PBEsol gives the (001) facet of PdNiGe (space group P4/nmm) (12.4 Å film) an electron work function of 4.5 eV.

LDA predicts that the point defect Zr_Sc in ScTe (space group P63/mmc) (25% Zr) has an electronic DOS in a window of about ±0.4 eV centered on the Fermi energy of 0.646 states/eV per atom.

PBEsol predicts that Co7Al9 (space group Pm-3m) has a unit cell dimension a of 5.727 Å.

LDA gives the (110) facet of InLiO (space group P4/mmm) (8.3 Å film) an electronic DOS in a window of about ±0.2 eV centered on the Fermi energy of 0.151 states/eV per atom.

PBEsol predicts that the (10-10) facet of Sc2YN3 (space group P-3m1) (5.6 Å film) has an electron work function of 3.7 eV.

PBE predicts that a 2D slab of Mg2Fe2Cl2I5Br has a maximum spin magnetic moment on a single atom of 3.322 μ_B.

PBEsol gives As substituting for Sn (next to 4 Sn) in Sn2Si (space group Imma) (1 in 20) (remark: doubtful: it includes the strain energy of another functional's geometry) a ΔE_sub of 0.0 eV.

r2SCAN predicts that Al6PSb5 (space group Pm) has an electron effective mass of 0.22 m₀.

HSE06@PBE predicts that H4MgZnO4 (space group C2/m) has a calculated band gap of 5.0 eV.

LDA predicts that the (010) facet of Ge2N2O (space group Cmc21) (11.7 Å film) has an ionization potential of 6.9 eV.

rev-vdW-DF2 predicts that Na2ReI6 (space group R-3) has a hole conductivity effective mass (directional harmonic mean) of 2.034 m₀ and a maximum spin magnetic moment on a single atom of 2.287 μ_B.

optB88-vdW predicts that Zn3CdTe3Se (space group R3m) has a hole conductivity effective mass (directional harmonic mean) of 0.167 m₀.

r2SCAN predicts that the neutral point defect Se_Sn (site 4 of 4) in Sn4S7Se (space group P1) (24-atom cell, from the pure elements) (remark: doubtful: it includes the strain energy of another functional's geometry) has a formation energy E_f of 2.5 eV.

PBE predicts that the (110) facet of manganosite (MnO) (9.4 Å film) (remark: not the ground state) has a net magnetic moment μ of 2.4 μB/atom.

As measured, bulk ZnTe (sphalerite, F-43m) has a band gap of 2.25 eV (at Γ). PBEsol gives the (11-20) surface of ZnTe (space group P6422) (7.8 Å film) a calculated band gap of 0.6 eV.

PBEsol gives the point defect Bi_Si in MnCoAlSi (space group F-43m) (1 in 8) (remark: doubtful) an electronic DOS in a window of about ±0.4 eV centered on the Fermi energy of 0.629 states/eV per atom.

r2SCAN gives S substituting for P in CaCuP (space group P63/mmc) (1 in 8) a ΔE_sub of 0.0 eV.

PBE+D3(BJ) predicts that a 2D slab of CaBiS2F (space group P4/nmm) (1 layer) has an electron affinity (EA) of 4.1 eV.

LDA predicts that Mg substituting for Sc (site 3 of 3) in Sc7AlN8 (space group Cmmm) (1 in 14) (remark: doubtful) has a ΔE_sub of 3.3 eV.

SevenNet-l3i5 (machine-learned potential) predicts that the point defect Pb_Ag in AuAgTe4 (space group P2/c) (1 in 4) has a ΔE_sub of 0.0 eV.

RPBE gives the point defect N_C in a sheet of C (1 in 32) (remark: doubtful: it includes the strain energy of another functional's geometry) a ΔE_sub of 1.1 eV.

PBEsol predicts that FeCoPt2 (space group Pmmm) has an E_form of -0.1 eV atom⁻¹.

HSE06@PBE predicts that P substituting for N (site 6 of 6) in In2Ga3AlN6 (space group P3m1) (1 in 24) has a calculated largest energy gap near the Fermi level of 1.478 eV and a calculated energy gap between occupied and unoccupied states of 1.478 eV.

r2SCAN predicts that the (11-20) facet of IrPd2NiSi2 (space group P3m1) (7.9 Å film) (remark: doubtful: it includes the strain energy of another functional's geometry) has a γ_surf of 1.8 J/m2.

PBE+D3 gives In4Al2P5Sb (space group Pm) a cell volume per atom of 25 Å³ per atom.

PBE gives a neutral Al vacancy (site 2 of 7) in Al13Os4 (space group P-1) (34-atom cell) an electronic DOS in a window of about ±0.4 eV centered on the Fermi energy of 0.292 states/eV per atom.

revPBE+D3(BJ) gives the (001) surface of Ag2CuAl2 (space group Immm) (6.8 Å film) an electron work function of 4.2 eV.

B3LYP predicts that Li4H4SeSO10 (space group P1) has a calculated band gap of 6.6 eV.

Measurements on bulk GaPO4 (P3121) find a band gap of 7.1 eV. PBEsol gives the (100) facet of GaPO4 (space group I-4) (4.9 Å film) a calculated minimum direct energy gap of 3.050 eV.

PBEsol predicts that the neutral point defect S_Te (site 1 of 2) in Pb4SnS2Te3 (space group C2/m) (30-atom cell, from the pure elements) has a formation energy E_f of -0.2 eV.

PBEsol gives the (110) facet of SnSiO4 (space group C2221) (15.8 Å film) an electron affinity (EA) of 5.8 eV.

PBEsol gives the (100) surface of ZrGeTe (space group P4/nmm) (9.6 Å film) (remark: doubtful: it includes the strain energy of another functional's geometry) a γ_surf of 1.4 J/m2.